When antifluorite Rb2S (Fm-3m) is calculated with PET-MAD-S 1.6 (machine-learned potential), the volume per atom is 38.9 Å^3/atom. In experiments on it, the volume is 37.31 Å³/atom (diffraction).

We ran RPBE+D3 on ordered In0.5Ga0.5S (Pmn21) and found that its volume per atom is 22.6 Å^3/atom.

We ran PBEsol on Hg2CdS3 (Cm) (-2% biaxial strain in the (100) plane) and found that its volume per atom is 24.8 Å^3/atom.

When alpha-PbCsI3 is calculated with MACE-MPA-0 (machine-learned potential), the volume per atom is 52.7 Å^3/atom. Measurements on PbCsI3 (Pnma) find a volume of 44.39 Å³/atom (293 K, diffraction).

When Rb2GeS3 (C2/m) (+4.5% biaxial strain in the (001) plane) is calculated with AM05, the volume per atom is 33.8 Å^3/atom. In experiments on unstrained Rb2GeS3 (C2/m), the volume is 30.40 Å³/atom (296 K, diffraction).

We ran PET-MAD-S 1.6 (machine-learned potential) on SnO2 (P3221) (at 4 GPa) and found that its volume per atom is 13.8 Å^3/atom. Experiment gives SnO2 (P42/mnm) at ambient pressure a volume of 11.91 Å³/atom (diffraction).

We ran LDA on GaScO3 (P63/mmc) (-2.4% biaxial strain in the (11-20) plane) and found that its volume per atom is 10.5 Å^3/atom.

When MoW4CAs4 (P3m1) (-2.25% biaxial strain in the (11-20) plane) is calculated with PBEsol, the volume per atom is 14.3 Å^3/atom.

We ran GFN1-xTB (tight binding) on Al2Ga3InP6 (P3m1) and found that its volume per atom is 22.5 Å^3/atom.

When Cd4PtAuLi2 (R3m) is calculated with rSCAN, the volume per atom is 17.9 Å^3/atom.

We ran PBE on Al3As2Sb (I-4m2) (-1% biaxial strain in the (001) plane) and found that its volume per atom is 25.3 Å^3/atom.

When Nb2HfN3 (P-3m1) is calculated with MACE-MPA-0 (machine-learned potential), the volume per atom is 11.2 Å^3/atom.

When ZnTe (P6422) is calculated with PET-MAD-S 1.6 (machine-learned potential), the volume per atom is 26.0 Å^3/atom. In the lab, ZnTe (F-43m) shows a volume of 28.22 Å³/atom (diffraction).

When RbTaO3 (R3m) is calculated with LDA, the volume per atom is 12.7 Å^3/atom. In the lab, RbTaO3 (C2/m) shows a volume of 16.53 Å³/atom (diffraction).

We ran PBEsol on nitratine (NaNO3) (R-3c) and found that its volume per atom is 12.4 Å^3/atom. When NaNO3 (R-3c) is measured, the volume is 12.48 Å³/atom (293 K, diffraction).

When cubic LaAlO3 (+1% uniaxial strain along [110]) is calculated with r²SCAN+D3(BJ)-ATM+SOC, the volume per atom is 10.9 Å^3/atom. When unstrained LaAlO3 (Pm-3m) is measured, the volume is 11.08 Å³/atom (diffraction).